First-principles data

Task: estimate the DFT (LDA) result for Se (space group C2/m) (pressurized to 4.5 GPa).
Answer: average volume per atom 21.1 Å3/atom
Experiment gives Se (P21/c) at ambient pressure a volume of 30.28 Å³/atom (diffraction).

Q: What does WC give for Ni7Pd (space group Fm-3m)?
A: The density of states N(E) averaged over approximately E_F ± 0.2 eV is 1.677 states/eV per atom, the electron spin polarization in an energy window around E_F is -80.06 % and the largest local spin magnetic moment μ_spin is 0.740 Bohr magnetons.

Task: estimate the PW91 result for Te2SnO6 (space group P2_1/c).
Answer: average electron effective mass 1.43 m_0

Q: What does PET-MAD-S 1.6+D3(BJ) (machine-learned potential) give for a two-dimensional (2D) nanosheet of GaSe (remark: without LO-TO splitting)?
A: The highest optical phonon frequency at Γ is 302 1/cm.

Q: What does rev-vdW-DF2 give for Nb2Si3C3Sn2 (space group P3m1)?
A: The crystallographic density D_x is 5.842 g cm⁻³, the mean nearest-neighbour (NN) spacing is 2.113 Å, the unit-cell parameter a is 3.137 Å, the unit-cell edge length c is 18.13 Å and the mean radius of the first coordination shell around the niobium site is 2.939 Å.

Q: What does DFT-r2SCAN give for SnC (space group R3m) (-1.5% biaxial strain in the (0001) plane)?
A: The average electron effective mass is 0.09 m_0.

Task: estimate the LAK result for L12 Ni3Fe.
Answer: net spin moment 1.37 μ_B/atom
In experiments on it, the saturation moment per atom is 1.2 μB (Cu3Au type, 0 K, ordered state).

Task: estimate the DFT-r2SCAN result for Zr2N (space group P4_2/mnm) (-4.5% isotropic strain within the (001) plane).
Answer: density of states N(E) averaged over approximately E_F ± 0.2 eV 0.517 states/eV per atom

Task: estimate the PBE+D3(BJ) result for WPtS4 (space group C2/m) (pressurized to 3 GPa).
Answer: average volume per atom 18.0 Å3/atom

Q: What does PET-OMAD-S (machine-learned potential) give for ZnS (space group P63mc) (started as P63mc (form 1))?
A: The E_f is -0.83 eV per atom.
Measurements on ZnS (sphalerite, F-43m) find a formation enthalpy of -205.98 kJ/mol (298.15 K).

Task: estimate the PET-MAD-S 1.6 (machine-learned potential) result for ordered AlAs0.5Sb0.5 (space group R3m).
Answer: incompressibility 58 GPa

Q: What does MACE-MPA-0 (machine-learned potential) give for a two-dimensional (2D) nanosheet of ordered GaTe0.5Se0.5 (biaxially strained in plane by +3%)?
A: The lowest Γ-point phonon frequency excluding acoustic modes (imaginary reported as negative) is 47.21 1/cm.

Q: What does DFT-r2SCAN give for PbSi9 (space group R3m) (at 6 GPa)?
A: The average volume per atom is 20.4 Å3/atom.

Q: What does LDA+U give for CuO (space group P4/nmm)?
A: The density of states N(E) averaged over approximately E_F ± 0.2 eV is 0.456 states/eV per atom and the average electron speed at the Fermi level is 5.186 10⁵ m/s.

Task: estimate the DFT-PBEsol result for BaCaSn2O6 (space group P4/mmm).
Answer: calculated VBM–CBM gap 1.30 eV

Task: estimate the DFT-PBEsol result for YScGaN3 (space group P3m1) (remark: doubtful).
Answer: ε(0) 51.9

Q: What does SevenNet-0 (machine-learned potential) give for ordered Sn0.25Si0.75O2 (space group R3m) (remark: without LO-TO splitting)?
A: The highest optical phonon frequency at Γ is 1184 1/cm.

Q: What does DFT-PBE give for TaTiSi2 (space group Cmmm)?
A: The density of states N(E) averaged over approximately E_F ± 0.2 eV is 0.555 states/eV per atom.

Q: What does PET-OMat-S (machine-learned potential) give for ThCr2Si2-type BaRu2As2 (space group I4/mmm)?
A: The average volume per atom is 22.0 Å3/atom.

Q: What does DFT (LDA) give for K2SeBr6 (space group Fm-3m)?
A: The average volume per atom is 28.4 Å3/atom.
In experiments on it, the volume is 30.91 Å³/atom (diffraction).

Q: What does LAK give for Y7GaN8 (space group P3m1) (at the lattice parameters of In7GaN8)?
A: The average electron effective mass is 0.40 m_0.

Q: What does DFT-PBEsol give for AlRhCo2 (space group P2/m) (at the lattice parameters of IrRhCo2)?
A: The density of states N(E) averaged over approximately E_F ± 0.2 eV is 1.303 states/eV per atom, the electron spin polarization in an energy window around E_F is -60.10 % and the largest local spin magnetic moment μ_spin is 1.570 Bohr magnetons.

Q: What does SCAN give for Sr2ZrTiO6 (space group P4mm)?
A: The calculated VBM–CBM gap is 3.03 eV.

Task: estimate the DFT-PBE result for CuPdNiGa (space group F-43m) (pressurized to 10 GPa).
Answer: average volume per atom 12.4 Å3/atom

Task: estimate the DFT-PBE result for Hg4S2SeTe (space group P3m1).
Answer: incompressibility 42 GPa

Task: estimate the DFT-PBEsol result for Fe6CoNi (space group Amm2) (-0.5% isotropic strain within the (001) plane).
Answer: net spin moment 2.13 μ_B/atom

Task: estimate the DFT-PBE result for 4H-C.
Answer: calculated E_g^dir 5.306 eV
When C (diamond, Fd-3m) is measured, the smallest direct gap is 7.2 eV (298 K).

Q: What does DFT-r2SCAN give for Al2NP (space group P-6m2)?
A: The hole conductivity effective mass (directional harmonic mean) is 1.394 m_0.

Task: estimate the MEAM (force field) result for FeMn2 (space group P-3m1).
Answer: shear modulus (VRH average) 42.15 GPa, polycrystalline Young's modulus (Hill) 115.5 GPa, second-order elastic constant C11 221.9 GPa, second-order elastic constant C12 117.3 GPa, second-order elastic constant C13 103.6 GPa and second-order elastic constant C33 236.8 GPa

Q: What does DFT-PBEsol give for ordered Ga0.75Al0.25As (space group Pmm2) (-1% isotropic strain within the (100) plane)?
A: The unit-cell parameter a is 4.034 Å, the unit-cell edge length b is 7.944 Å, the unit-cell edge length c is 5.599 Å, the crystallographic density D_x is 4.959 g cm⁻³, the mean nearest-neighbour (NN) spacing is 2.436 Å and the shortest Ga nearest-neighbour distance is 2.434 Å.

Q: What does DFT-HSE06 give for a sheet of GeSb2Te4 (+1% biaxial strain in its plane) (remark: doubtful)?
A: The ionization energy is 4.88 eV.

Q: What does DFT-HSE06 give for ordered Hg0.5Zn0.5Se (space group P3m1)?
A: The calculated VBM–CBM gap is 0.84 eV.